As measured, CaMg2N2 (P-3m1) has a band gap of 3.2 eV (trigonal P-3m1, powder, 300 K, diffuse reflectance). HSE06 gives CaMg₂N₂ (P3̄m1, #164) a calculated band-gap energy of 3.30 eV.
r2SCAN+rVV10 gives Ba₂CoO₃ (Immm, #71) a calculated band-gap energy of 0.98 eV.
DD-r2SCANH with spin-orbit coupling predicts that AgInSnS₄ (Imma, #74) has a calculated band-gap energy of 1.69 eV.
r2SCANh gives Na2Sb4O7 (C2/c) a calculated band-gap energy of 3.99 eV.
HSE06 predicts that CaPbTe₂ (I4₁/amd, #141) has a calculated band-gap energy of 1.90 eV.
TASK predicts that MgCdSn₂P₄ (I4̄, #82) has a calculated band-gap energy of 1.98 eV.
HSE06 gives Bi₂CdO₂Se₂ (P4̄m2, #115) a calculated band-gap energy of 1.59 eV.
HSE06 gives BaAuO₂ (C2/m, #12) a calculated band-gap energy of 2.74 eV.
HSE06 gives TmZnAsO (P4/nmm, #129) (remark: 4f levels left out) a calculated band-gap energy of 1.73 eV.
HSE06 predicts that Sc₃IrO₆ (R3̄, #148) has a calculated band-gap energy of 3.88 eV.
r²SCAN gives Sc₃C (C2/m, #12) a calculated band-gap energy of 0.00 eV.
HSE06 predicts that perovskite CaHfO₃ has a calculated band-gap energy of 6.15 eV.